r2SCAN+rVV10 gives InBr (space group Cmcm) a m_h* along the heaviest direction of 1.01 m0, an energy separation to the next band at the valence band maximum of 1.68 eV, a smallest splitting between the lowest and next conduction bands near the conduction band minimum of 1.27 eV and a minimum VB1–VB2 splitting over states near the VBM of 1.46 eV.
r2SCAN+rVV10 predicts that gamma-indium monoselenide has a m_h* along the heaviest direction of 1.65 m0, an energy separation to the next band at the valence band maximum of 1.22 eV, a smallest splitting between the lowest and next conduction bands near the conduction band minimum of 1.64 eV, a minimum VB1–VB2 splitting over states near the VBM of 1.12 eV, a splitting between the spin-up and spin-down conduction band minima of 0.00 eV and an abs(E_v↑ − E_v↓) of 0.00 eV. Experimentally, it has a hole mass of 0.73 m_e (3-layer polytype, in the basal plane, photoluminescence of acceptor levels).
r2SCAN+rVV10 predicts that Tl2TeCl6 (space group Fm-3m) has a m_h* along the heaviest direction of 2.85 m0, an energy separation to the next band at the valence band maximum of 1.08 eV, a smallest splitting between the lowest and next conduction bands near the conduction band minimum of 0.97 eV, a minimum VB1–VB2 splitting over states near the VBM of 0.99 eV, a mean effective mass m* of the heavier charge carrier of 2.85 m0 and a heavier-to-lighter carrier mean effective mass ratio of 5.28.
r2SCAN+rVV10 gives lithium zinc thiophosphate (space group I-4, no. 82) a m_h* along the heaviest direction of 1.33 m0, an energy separation to the next band at the valence band maximum of 0.72 eV, a minimum same-k energy spacing from the lowest conduction band to the next near the conduction band minimum of 1.04 eV and a minimum VB1–VB2 splitting over states near the VBM of 0.51 eV.
r²SCAN predicts that α-SnS (space group Pnma) has a m_h* along the heaviest direction of 2.38 m0, an energy separation to the next band at the valence band maximum of 0.33 eV, a smallest splitting between the lowest and next conduction bands near the conduction band minimum of 0.64 eV, a minimum VB1–VB2 splitting over states near the VBM of 0.00 eV and an average in-plane electron effective mass (r2SCAN) of 0.19 m0. As measured, it has a hole mass of 0.95 m_e (orthorhombic, density-of-states).
r²SCAN predicts that B8 barium monoxide has a m_h* along the heaviest direction of 1.83 m0, an energy separation to the next band at the valence band maximum of 0.86 eV, a smallest splitting between the lowest and next conduction bands near the conduction band minimum of 1.81 eV, a minimum VB1–VB2 splitting over states near the VBM of 0.42 eV, a splitting between the spin-up and spin-down conduction band minima of 0.00 eV and an abs(E_v↑ − E_v↓) of 0.00 eV.
r2SCAN+rVV10 predicts that Ge2SeBr2 (space group Pmn21, no. 31) (remark: or more) has a m_h* along the heaviest direction of 50 m0.
r²SCAN predicts that Ca2InS2Br3 (space group C2/m, no. 12) (remark: or more) has a m_h* along the heaviest direction of 50 m0.
r²SCAN predicts that NiCr2Se2S2 (space group C2/m) has a m_h* along the heaviest direction of 1.35 m0, an energy separation to the next band at the valence band maximum of 0.11 eV, a smallest splitting between the lowest and next conduction bands near the conduction band minimum of 0.11 eV and a minimum VB1–VB2 splitting over states near the VBM of 0.05 eV.
r²SCAN predicts that mercury(II) molybdate (space group I41/a, no. 88) has a m_h* along the heaviest direction of 8.38 m0, an energy separation to the next band at the valence band maximum of 0.32 eV, a smallest splitting between the lowest and next conduction bands near the conduction band minimum of 0.12 eV and a minimum VB1–VB2 splitting over states near the VBM of 0.00 eV.
a calculation of effective masses (r2SCAN on HSE06's structure, without spin-orbit coupling) predicts that calcium titanium nitride (CaTiN2) (space group P4/nmm, no. 129) has a m_h* along the heaviest direction of 1.77 m0, an energy separation to the next band at the valence band maximum of 0.00 eV, a smallest splitting between the lowest and next conduction bands near the conduction band minimum of 1.67 eV, a minimum VB1–VB2 splitting over states near the VBM of 0.00 eV and a mean m* of the heavier charge carrier (r²SCAN) of 0.59 m0.
r²SCAN predicts that TeO3 (space group R-3c) has a m_h* along the heaviest direction of 4.04 m0, a minimum direct VB1–VB2 splitting near the VBM of 0.10 eV and a smallest splitting between the lowest and next conduction bands near the conduction band minimum of 4.98 eV.
r²SCAN gives lead aluminum oxide (Pb4Al2O7) (space group P-3m1, no. 164) a m_h* along the heaviest direction of 4.09 m0, an energy separation to the next band at the valence band maximum of 0.37 eV, a smallest splitting between the lowest and next conduction bands near the conduction band minimum of 1.50 eV, a minimum VB1–VB2 splitting over states near the VBM of 0.28 eV, a splitting between the spin-up and spin-down conduction band minima of 0.00 eV and an abs(E_v↑ − E_v↓) of 0.00 eV.
r2SCAN+rVV10 predicts that NbHSe2 (space group R3m, no. 160) has a m_h* along the heaviest direction of 1.46 m0, an energy separation to the next band at the valence band maximum of 0.78 eV, a smallest splitting between the lowest and next conduction bands near the conduction band minimum of 0.78 eV, a minimum VB1–VB2 splitting over states near the VBM of 0.69 eV, a splitting between the spin-up and spin-down conduction band minima of 0.00 eV and an abs(E_v↑ − E_v↓) of 0.00 eV.
r²SCAN predicts that Rb2AgAsCl6 (space group Fm-3m) has a m_h* along the heaviest direction of 0.449 m0, an energy separation to the next band at the valence band maximum of 1.11 eV, a heaviest directional mass among electrons and holes of 0.45 m0 and a heavier of the conduction- and valence-band DOS masses of 1.21 m0.
r2SCAN+rVV10 gives Cd5Te4Cl2 (space group C2/c, no. 15) a m_h* along the heaviest direction of 11.69 m0, an energy separation to the next band at the valence band maximum of 0.00 eV, a smallest splitting between the lowest and next conduction bands near the conduction band minimum of 0.23 eV, a minimum VB1–VB2 splitting over states near the VBM of 0.00 eV, a splitting between the spin-up and spin-down conduction band minima of 0.00 eV and an abs(E_v↑ − E_v↓) of 0.00 eV.